Computed values

Cu<sub>2</sub>CN<sub>2</sub> (space group I4/mmm, #139), biaxial ε<sub>∥</sub> = -0.75%, (100) plane by MACE-MPA-0 (machine-learned potential) (remark: without LO-TO splitting) => top zone-centre optical mode 1927 cm⁻¹
PbCdSn<sub>2</sub>S<sub>4</sub> (space group C2/m, #12), biaxial ε<sub>∥</sub> = -2.25%, (100) plane by DFT (PBEsol) => theoretical lowest direct bandgap 0.436 eV
CaSi (space group Fm-3m) by DFT (PBE) => mass density 2.033 g cm⁻³, avg. NN distance r<sub>NN</sub> 3.031 Å, lattice parameter a 6.062 Å, shortest Ca–X distance (X any atom) 3.031 Å [expt.: CaSi (Cmcm): density 2.39 g/cm³]
ordered MoSe<sub>0.5</sub>S<sub>1.5</sub>, two-dimensional (2D) nanosheet by HSE06@PBE (remark: doubtful) => E<sub>vac</sub> − E<sub>CBM</sub> 3.3 eV
ordered Ge<sub>0.125</sub>Si<sub>0.875</sub> (space group I-42m, #121), using the SnSi<sub>7</sub> cell parameters by DFT (PBEsol) => conduction-band effective mass 0.33 m₀
BaPbPI (space group Pmm2, #25) by TPSS => theoretical lowest direct bandgap 0.990 eV
SrPbRu<sub>2</sub>O<sub>6</sub> (space group I-42m, #121) by MACE-MPA-0 (machine-learned potential) => volume per atom 13 Å^3/atom
Pt<sub>3</sub>PdSi<sub>4</sub> (space group Pm, #6), under biaxial strain of +2.25% in the (010) plane, other dimensions fixed by DFT (LDA) (remark: doubtful) => E(ε) − E(0) 18.45 meV/atom
SnWTe<sub>4</sub> (space group P-6m2, #187) by DFT (PBE) (remark: doubtful: it includes the strain energy of another functional's geometry) => heat of formation 0.1 eV atom⁻¹
ordered Ga<sub>0.75</sub>Al<sub>0.25</sub>N (space group P3m1, #156), ε = +2% along [0001], all other strain components zero by DFT (PBE) => avg. NN distance r<sub>NN</sub> 1.954 Å, smallest first-neighbour distance of nitrogen 1.929 Å, distance from N to its farthest first-shell neighbor 2.010 Å
SrHgCl<sub>3</sub> (space group R3c, #161) by vdW-DF-C09 (remark: without LO-TO splitting) => top zone-centre optical mode 200 cm⁻¹
Fe<sub>2</sub>Co<sub>3</sub>Pt (space group Cmmm, #65), under biaxial strain of -3% in the (001) plane, other dimensions fixed by EAM (force field) => E(ε) − E(0) 32.93 meV/atom, average in-plane stress (σ<sub>xx</sub> + σ<sub>yy</sub>)/2 (tensile > 0) -16.36 GPa
Ag<sub>2</sub>CuSn (space group Pmm2, #25), +1.5% shear, axes [001] and [100] by PET-OMAD-S (machine-learned potential) => E(ε) − E(0) 0.436 meV/atom, σ<sub>shear</sub> 0.568 GPa
ferroelectric orthorhombic HfO<sub>2</sub> by vdW-DF => volume per atom 12 Å^3/atom [expt.: HfO2 (P21/c): volume 11.53 Å³/atom (diffraction)]
Li<sub>2</sub>InGa<sub>2</sub>As (space group P3m1, #156) by DFT (PBE) => electronic density of states near the Fermi level (within about 0.2 eV) 0.260 states/eV per atom
stannite-type Cu<sub>2</sub>ZnSiTe<sub>4</sub> by DFT (PBEsol) => theoretical VBM–CBM gap 0.2 eV [expt.: band gap 1.47 eV (stannite, 300 K, direct)]
trirutile CoTa<sub>2</sub>O<sub>6</sub>, -0.75% uniaxial deformation along [100] by MACE-MPA-0 (machine-learned potential) => E(ε) − E(0) 0.260 meV/atom, axial stress under uniaxial loading (tensile positive) -0.935 GPa
ordered Mg<sub>0.25</sub>Zn<sub>0.75</sub>Se (space group P3m1, #156), biaxial ε<sub>∥</sub> = +4.5%, (0001) plane by PET-OMAD-S (machine-learned potential) => volume per atom 25 Å^3/atom
ordered Hf<sub>0.25</sub>Ti<sub>0.75</sub>Si (space group Pm, #6) by DFT (PBE) => volume per atom 16 Å^3/atom
SiC<sub>7</sub> (space group P-43m, #215), biaxial ε<sub>∥</sub> = +0.8%, (001) plane by DFT (PBE) => E(ε) − E(0) 2.133 meV/atom, average in-plane stress (σ<sub>xx</sub> + σ<sub>yy</sub>)/2 (tensile > 0) 6.160 GPa
CsKHCl (space group P4mm) by optB88-vdW => conduction-band effective mass 0.84 m₀
WSSe, sheet, +2% biaxial strain in its plane by DFT (PBE) => theoretical lowest direct bandgap 1.464 eV
Sn<sub>3</sub>N<sub>4</sub> (space group I-43d, #220) by SevenNet-l3i5 (machine-learned potential) => compression modulus 92 GPa [expt.: Sn3N4 (γ, spinel, Fd-3m): bulk modulus 149 GPa (equation of state)]
La<sub>2</sub>PbSnS<sub>6</sub> (space group P2<sub>1</sub>/c, #14) by DFT (PBEsol) => heat of formation -1.2 eV atom⁻¹
MgSnAs2 (space group R3m), +1.5% uniaxial strain along [11-20] by revPBE (remark: doubtful) => electronic density of states near the Fermi level (within about 0.2 eV) 0.058 states/eV per atom
YIn<sub>2</sub>N<sub>3</sub> (space group C2/c, #15) by DFT (PBEsol) (remark: doubtful) => hole conductivity effective mass (directional harmonic mean) 0.605 m₀
K<sub>2</sub>Br<sub>3</sub> (space group R-3c, #167) by DFT (PBEsol) (remark: doubtful) => c-axis lattice parameter 15.86 Å
In<sub>3</sub>Au<sub>5</sub>O<sub>4</sub> (space group C2/m, #12) by DFT (PBE) => volume per atom 20 Å^3/atom
Al4PAs3 (space group Pmm2), +1% biaxial strain in the (001) plane by HSE06@PBE => theoretical lowest direct bandgap 2.006 eV
Mg<sub>3</sub>Zn<sub>2</sub>CdO<sub>6</sub> (space group P31m, #157) by HSEsol => theoretical lowest direct bandgap 2.869 eV
ordered MoS<sub>0.5</sub>Se<sub>1.5</sub> (space group P3m1, #156), +4.5% shear, axes [1-100] and [11-20] by PBE+D3(BJ) => avg. NN distance r<sub>NN</sub> 2.469 Å, smallest first-neighbour distance of sulfur 2.395 Å, distance from S to its farthest first-shell neighbor 2.429 Å
HfNbN<sub>2</sub> (space group P-6m2, #187) by DFT (LDA) => theoretical VBM–CBM gap 0.0 eV